Calculated properties

r²SCAN, with independent particles gives Mn4Co5Ga [No. 123] a film's extinction coefficient k at 248 nm of 2.57 and a film's refractive index n at 248 nm of 1.40. HSE06 hybrid DFT predicts that NiWO4 [P2/c] has an electronic permittivity of 4.88, a lowest optical vibration at Γ of 96 cm⁻¹, a highest vibration at Γ, with the longitudinal shift of 923 cm⁻¹, a largest principal Born charge of W of 7.87 e and a largest principal refractive index of 2.28. DD-r²SCANH with spin-orbit coupling predicts that Mg2CdTe3 [Cc] has a theoretical band gap of 3.04 eV. the Boltzmann equation for a metal (r²SCAN, scaled by Ziman's formula, with PBEsol's spin-orbit correction) predicts that Ta2Se [No. 129] has a phonon-limited resistivity at 77 K by Ziman's formula of 36.57 μΩ cm. HSE06 hybrid DFT predicts that pyrochlore Dy2Pt2O7 has a formation energy of -2.10 eV/atom. HSE06 hybrid DFT predicts that SbCl4F [I-4] has a theoretical least direct gap of 2.84 eV. HSE06 hybrid DFT predicts that BaB2S4 [Cc] has a theoretical least direct gap of 3.78 eV and a theoretical band gap with spin-orbit coupling of 3.68 eV. r²SCAN+D4 gives ScGeTe4 [No. 2] a density of 4.99 g/cm³ and an energy above competing phases of 112 meV/atom. r2SCAN meta-GGA predicts that Hf2CuSi2 [No. 12] has a ratio of the second-greatest to the greatest of the three principal plasma energies of 0.84, a share of sunlight that a flat surface absorbs of 48 %, a transmittance of daylight through a film 10 nm thick of 24 %, a plasmonic quality −ε1/ε2 at 633 nm of 0.00, a reflectance at 633 nm of 49 % and a contrast of the reflectance between polarisations at 633 nm of 6 points. r²SCAN+rVV10 gives Ba2Sn3S8 [C2/m] a magnetic moment of 0.00 μB/atom. derived from Eliashberg theory (on r²SCAN's linear response, with PBEsol's spin-orbit correction) predicts that Hf2ZnAl3 [No. 166] has a depairing current density without defects of 0.00 MA/cm². Boltzmann equation in r²SCAN predicts that Zn3In2Te6 [No. 146] has a share of the lattice thermal conductivity that is tunnelling between modes at 300 K by the Boltzmann equation in r2SCAN of 2.32 %, a ratio of the best direction's lattice thermal conductivity to the worst's at 300 K by the Boltzmann equation in r2SCAN of 1.01, a lattice thermal conductivity in its worst direction at 300 K by the Boltzmann equation in r2SCAN of 3.02 W/(m K), a mean width of the phonons, as a share of their frequency, at 300 K by the Boltzmann equation in r2SCAN of 1.52 % and a mean lattice thermal conductivity in r2SCAN at 300 K of 3.03 W/(m K). r2SCAN meta-GGA gives Ti3C2As(20-21) surface [No. 194] a surface energy of 1.88 J/m2. r²SCAN+rVV10 gives Sc3C2 [R-3m] a spin polarisation of the current, negative for the minority spin of 0.00 %, a root-mean-square Fermi velocity of 3.16 10⁵ m/s, a lowest plasma frequency of any direction of 0.28 eV, a resistivity times mean free path of 38.7 10⁻¹⁶ Ω m², a resistivity times mean free path, along the best axis of 26.0 10⁻¹⁶ Ω m² and a plasma frequency along a of 2.48 eV. r2SCAN meta-GGA gives SrPb3 [No. 221] a volume of 31.3 Å³/atom. In experiments on SrPb3 (P4/mmm), the volume is 30.84 Å³/atom (diffraction). r2SCAN meta-GGA gives LaIr2Ge2 [P4/nmm] a resistivity at 300 K of 49.5 μΩ cm.